DFT results

When Ba₂PbTe₃ (P3̄m1) is calculated with PBEsol, the cell volume per atom is 39.0 Å^3/atom.
We ran PBEsol on AuPd₂CuSn₂ (P3m1) (uniaxial strain ε = +1% along [11̄00]) and found that its cell volume per atom is 16.7 Å^3/atom.
When LiLuNiSn (F4̄3m) is calculated with PBEsol, the cell volume per atom is 16.2 Å^3/atom.
We ran LDA on MgZn3C4N8 (R-3m) and found that its cell volume per atom is 10.3 Å^3/atom.
We ran PBEsol+D3 on CF₅NS₂ (P1̄) (under an applied pressure of 1.5 GPa) and found that its cell volume per atom is 12.3 Å^3/atom. In the lab, CF5NS2 (P-1) at ambient pressure shows a volume of 15.72 Å³/atom (diffraction).
When Fe₆PdPt₃Ni₄ (P1) is calculated with EAM (force field), the cell volume per atom is 11.9 Å^3/atom.
When NpBr₃ (neptunium tribromide) (P6₃/m) is calculated with SevenNet-0+D3(BJ) (machine-learned potential), the cell volume per atom is 29.1 Å^3/atom. As measured, it has a volume of 29.73 Å³/atom (diffraction).
We ran PBEsol on La₂NiSb (Pnma) and found that its cell volume per atom is 26.5 Å^3/atom.
We ran r2SCAN on Ag₃SF₂ (Immm) and found that its cell volume per atom is 15.9 Å^3/atom.
When In4N2PAs (Pmm2) is calculated with rMS-RPBEl, the cell volume per atom is 21.3 Å^3/atom.
When C5H6N2Se4 (P-1) (at 6 GPa) is calculated with r2SCAN+D3(BJ), the cell volume per atom is 10.6 Å^3/atom.
We ran r2SCAN+D4 on C₄H₃As₃ (Pc) and found that its cell volume per atom is 16.8 Å^3/atom.